Q: What does r2SCAN+D3(BJ) give for CaThI2Br4 [C2]?
A: The cell volume per atom is 38.8 Å3/atom.

Q: What does DFT-LDA give for SrPt2ZnGa [I-4m2]?
A: The cell volume per atom is 18.9 Å3/atom.

Q: What does r²SCAN give for TaRuNiCu [P-1]?
A: The cell volume per atom is 13.2 Å3/atom.

Task: estimate the r²SCAN result for V3RuN [Pm-3m].
Answer: cell volume per atom 11.8 Å3/atom

Q: What does GGA-PBEsol give for Ba3Cu2AgO6 [C2/m]?
A: The cell volume per atom is 15.3 Å3/atom.

Q: What does HSE give for Pd2AuZn3 [P4/mmm] (at 5 GPa)?
A: The cell volume per atom is 14.3 Å3/atom.

Task: estimate the BEEF-vdW result for Li6Ag2B [Fm-3m].
Answer: cell volume per atom 16.0 Å3/atom

Q: What does r2SCAN+rVV10 give for In5P3SO2 [Pmm2]?
A: The cell volume per atom is 24.2 Å3/atom.

Task: estimate the r²SCAN result for PdCo8 [I4/mmm] (+3% biaxial strain parallel to (001)).
Answer: cell volume per atom 11.6 Å3/atom

Task: estimate the r²SCAN result for GeSiCSn [P3m1].
Answer: cell volume per atom 18.5 Å3/atom

Q: What does PET-OMAD-S (machine-learned potential) give for Al2AsSb [P-4m2] (-1.2% biaxial strain parallel to (001))?
A: The cell volume per atom is 25.6 Å3/atom.

Q: What does r²SCAN give for Ga4NSb3 [Pmm2]?
A: The cell volume per atom is 23.5 Å3/atom.

Task: estimate the DFT-LDA result for Sn2F3Br [Cmcm].
Answer: cell volume per atom 19.4 Å3/atom

Q: What does r²SCAN give for WRu [Pm-3m]?
A: The cell volume per atom is 15.1 Å3/atom.

Task: estimate the AM05 result for NbNi [P4/nmm].
Answer: cell volume per atom 14.1 Å3/atom

Measurements on BiSCl (Pnma) find a volume of 25.33 Å³/atom (diffraction).
Task: estimate the MACE-MPA-0+D3(BJ) (machine-learned potential) result for BiSCl (bismuth sulfochloride) [P21/m].
Answer: cell volume per atom 28.6 Å3/atom